{"formula": "CsRb2TaSe4", "sg": "I-42m", "xc": "r2SCAN", "calculated density [g/cm3]": 4.365, "avg. NN distance r_NN [Å]": 2.804, "lattice parameter a [Å]": 8.356, "cell length c [Å]": 8.726, "d_avg (Se site to first-shell neighbours) [Å]": 2.410}
{"formula": "HfPb2GeO8", "sg": "Cmmm", "xc": "HSE03", "theoretical E_g (direct) [eV]": 1.717}
{"formula": "In5B2AsSb6", "sg": "R3m", "xc": "PET-OMAD-S (machine-learned potential)", "G_Hill [GPa]": 19.82, "Young's modulus E in the Hill approximation [GPa]": 52.61, "second-order elastic constant C11 [GPa]": 73.08, "second-order elastic constant C12 [GPa]": 33.78, "second-order elastic constant C13 [GPa]": 35.06, "second-order elastic constant C33 [GPa]": 110.4}
{"formula": "tetragonal strontium molybdate", "case": "+4.5% (100) biaxial strain, out-of-plane dimension fixed", "xc": "r²SCAN+rVV10", "strain energy per atom [meV per atom]": 27.55, "average in-plane stress (σ_xx + σ_yy)/2 (tensile > 0) [GPa]": 6.108}
{"formula": "Sn4S5", "sg": "I4/m", "case": "-1.2% biaxial strain in the (110) plane", "xc": "LDA", "electronic DOS in a window of about ±0.2 eV centered on the Fermi energy [states/eV per atom]": 0.412, "strain energy per atom [meV per atom]": 2.203, "average in-plane stress (σ_xx + σ_yy)/2 (tensile > 0) [GPa]": -1.286}
{"formula": "cotunnite (PbCl2)", "sg": "Pnma", "case": "at 2 GPa", "xc": "PET-OMAD-S (machine-learned potential)", "bulk elastic modulus [GPa]": 40, "experimental value": "PbCl2 (Pnma): bulk modulus 34 GPa (powder, high-pressure XRD equation of state)"}
{"formula": "TaAsSe", "sg": "Pbcm", "xc": "SevenNet-0 (machine-learned potential)", "enthalpy of formation [eV per atom]": -0.50}
{"formula": "CsRbSeF6", "sg": "P3m1", "xc": "HSE06", "Debye temperature from elastic constants [K]": 160.0}
{"formula": "indium arsenate", "sg": "I41/amd", "xc": "PBEsol", "enthalpy of formation [eV per atom]": -1.43, "experimental value": "InAsO4 (phase not stated): formation enthalpy -233.8 kcal/mol, or -1.69 eV/atom (298 K)"}
{"formula": "MgSc2In3", "sg": "P2/m", "xc": "r2SCAN", "lattice parameter a [Å]": 4.312, "b lattice parameter [Å]": 4.449, "cell length c [Å]": 7.273, "calculated density [g/cm3]": 5.711, "avg. NN distance r_NN [Å]": 3.095, "mean nearest-neighbour (NN) distance of magnesium for a coordination number of 12 [Å]": 3.147}
{"formula": "ordered Sc2S0.5Se1.5Te", "sg": "R3m", "case": "lattice parameters set to In4SSe3Te2 values", "xc": "HISS", "theoretical E_g (direct) [eV]": 2.442}
{"formula": "TiGeTe4", "sg": "P21212", "xc": "LDA", "electronic DOS in a window of about ±0.4 eV centered on the Fermi energy [states/eV per atom]": 0.553, "maximum phonon frequency at Γ (simulation cell) [cm^-1]": 258.5}
{"formula": "In2AlNSb2", "sg": "P3m1", "xc": "WC", "electronic DOS in a window of about ±0.2 eV centered on the Fermi energy [states/eV per atom]": 0.203}
{"formula": "AuInAg2", "sg": "P4/mmm", "xc": "LDA", "theoretical band-gap energy [eV]": 0.00}
{"formula": "V7Cr", "sg": "I4/mmm", "xc": "PBEsol", "lowest Γ-point phonon frequency excluding acoustic modes (imaginary reported as negative) [cm^-1]": 152.8}
{"formula": "ZrTiClF5", "sg": "I4mm", "xc": "SevenNet-l3i5 (machine-learned potential)", "remark": "not the ground state", "volume per atom [A^3/atom]": 18.9}
{"formula": "GaAl5N3P3", "sg": "P3m1", "xc": "LAK", "theoretical E_g (direct) [eV]": 0.184}
{"formula": "ordered In0.8Ga0.2As0.2Sb0.8", "sg": "R3m", "xc": "PET-OMat-S (machine-learned potential)", "G_Hill [GPa]": 18.86, "Young's modulus E in the Hill approximation [GPa]": 48.71, "second-order elastic constant C11 [GPa]": 68.43, "second-order elastic constant C12 [GPa]": 27.24, "second-order elastic constant C13 [GPa]": 20.73, "second-order elastic constant C33 [GPa]": 76.14}
{"formula": "SrTiPt2Ga", "sg": "I-4m2", "case": "-1.5% (001) biaxial strain, out-of-plane dimension fixed", "xc": "PBEsol", "remark": "without LO-TO splitting", "highest Γ-point phonon frequency [cm^-1]": 259}
{"formula": "ZrSnPt3Se10", "sg": "P3m1", "case": "at p = 3 GPa", "xc": "r²SCAN+D3(BJ)", "electronic DOS in a window of about ±0.4 eV centered on the Fermi energy [states/eV per atom]": 0.154}
{"formula": "Ca4NBiTe", "sg": "Cmcm", "xc": "PBEsol", "remark": "doubtful", "average electronic part of the relative permittivity": 9.421, "long-wavelength index of refraction (isotropic average)": 3.069}
{"formula": "NbV3Ni2", "sg": "Fmm2", "xc": "r2SCAN", "remark": "without LO-TO splitting", "highest Γ-point phonon frequency [cm^-1]": 386}
{"formula": "RhCuTe4", "sg": "P2/m", "case": "at p = 8 GPa", "xc": "HSE06", "electronic DOS in a window of about ±0.2 eV centered on the Fermi energy [states/eV per atom]": 0.295}
{"formula": "V3MoSi2", "sg": "Cmmm", "xc": "r2SCAN", "volume per atom [A^3/atom]": 13.3}